With DFT (r2SCAN), we obtain for Fe3 Ni1 Pd2 (Imma) a net magnetization of 1.8 μB per atom. With r2SCAN-L, we obtain for Co1 Rh3 (P6₃/mmc) a net magnetization of 0.9 μB per atom. With DFT (r2SCAN), we obtain for Co3 Ni3 Ru1 Ti1 (Amm2) a net magnetization of 0.9 μB per atom. With DFT-LDA, we obtain for N2 P1 U2 (P3̄m1) a net magnetization of 0.2 μB per atom. Calculations on Co1 Fe2 Ni3 (P2/m) with DFT (r2SCAN) yield a net magnetization of 1.6 μB per atom. Calculations on Ba2FeTaO6 (P4/mmm) (-0.8% biaxial strain in the (001) plane) with DFT (r2SCAN) (remark: not the ground state) yield a net magnetization of 0.5 μB per atom. With DFT (PBEsol), we obtain for Fe2 Pd3 (Cmcm) (spins parallel) a net magnetization of 1.4 μB per atom. With LDA+U, we obtain for Ag1 Cu2 F8 Sc1 (I4̄) (remark: doubtful) a net magnetization of 0.0 μB per atom. When MnPd2Sn (Fm-3m) is measured, the saturation moment per atom is 1.058 μB (saturation magnetisation). Calculations on MnPd2Sn (Fm-3m) with HSE12s yield a net magnetization of 1.2 μB per atom. Measurements on Al1 Fe2 Mn1 (Fm-3m) find a saturation moment per atom of 0.3425 μB (2 K, spontaneous magnetization). With DFT (PBEsol), we obtain for Al1 Fe2 Mn1 (P4/mmm) a net magnetization of 1.5 μB per atom. Calculations on Co1 Cu1 Ni1 W1 (F4̄3m) (on the lattice of WRhCoCu) with DFT (PBEsol) (remark: doubtful) yield a net magnetization of 0.3 μB per atom. Calculations on Mn3 Pt1 (Pm3̄n) with DFT (r2SCAN) (remark: not the ground state) yield a net magnetization of 1.8 μB per atom. Calculations on Co2 Fe1 Ga3 (P4/mmm) (+3% biaxial strain in the (001) plane, other dimensions held) with DFT (r2SCAN) yield a net magnetization of 0.6 μB per atom. Calculations on Pt3 S6 Se4 V2 (P3m1) (on the lattice of Nb2Pt3S6Se4) with r2SCAN+D3(BJ) yield a net magnetization of 0.1 μB per atom. With DFT (r2SCAN), we obtain for Au4 Fe1 Mn1 Zn2 (P4/mmm) a net magnetization of 0.9 μB per atom. Calculations on Ag1 Co8 Ni1 Pt2 (P2/m) with hybrid DFT (HSE06) yield a net magnetization of 1.5 μB per atom. With DFT (PBEsol), we obtain for Cu1 Fe2 Ni3 (P4/mmm) a net magnetization of 1.1 μB per atom. With DFT (r2SCAN), we obtain for Mg2VO3 (Immm) (+1% uniaxial strain along [010]) a net magnetization of 0.0 μB per atom. Calculations on MgMnW2O8 (P2) (spins up-up-down) with hybrid DFT (HSE06) yield a net magnetization of 0.1 μB per atom. With hybrid DFT (HSE06), we obtain for Co2Pt2NiAl5 (Amm2) (+2.4% uniaxial strain along [010], other dimensions held) a net magnetization of 0.3 μB per atom. Calculations on Mg1 Mn1 Si1 (P4/nmm) (-1.2% uniaxial strain along [001]) with DFT (r2SCAN) yield a net magnetization of 0.8 μB per atom. Calculations on CrF3 (Pm-3m) with DFT (r2SCAN) yield a net magnetization of 0.8 μB per atom. With mBEEF, we obtain for YCr2Ga2 (I4/mmm) a net magnetization of 0.0 μB per atom. Calculations on Cl6 Ga1 In1 Mn1 (P312) (spins ferromagnetic) with DFT (PBEsol) yield a net magnetization of 0.6 μB per atom. Calculations on Ag2 As1 Mn2 S6 (C2/m) (spins ferromagnetic) with OFR2 yield a net magnetization of 0.4 μB per atom. Calculations on Al2 Co1 Pt1 (P2₁) with optB86b-vdW yield a net magnetization of 0.1 μB per atom. Calculations on Pt2 Se5 Te1 V1 (Cm) with WC yield a net magnetization of 0.1 μB per atom. Calculations on Ge6 Ni6 V1 (P6/mmm) (on the lattice of HfNi6Ge6) with DFT (PBEsol) yield a net magnetization of 0.2 μB per atom. With DFT-LDA, we obtain for W2FeB2 (P4/mbm) (+1.5% uniaxial strain along [001]) a net magnetization of 0.3 μB per atom. With DFT (r2SCAN), we obtain for Mn4 Sc1 Ti1 (F4̄3m) (spins up-up-down-down) a net magnetization of 0.0 μB per atom. Calculations on C2 Fe2 Sm1 (I4/mmm) with DFT (PBEsol) yield a net magnetization of 1.1 μB per atom. With r2SCAN+rVV10, we obtain for Sc2ZrTiCo4 (P4/mmm) (+1.2% biaxial strain in the (100) plane) (remark: doubtful) a net magnetization of 0.3 μB per atom.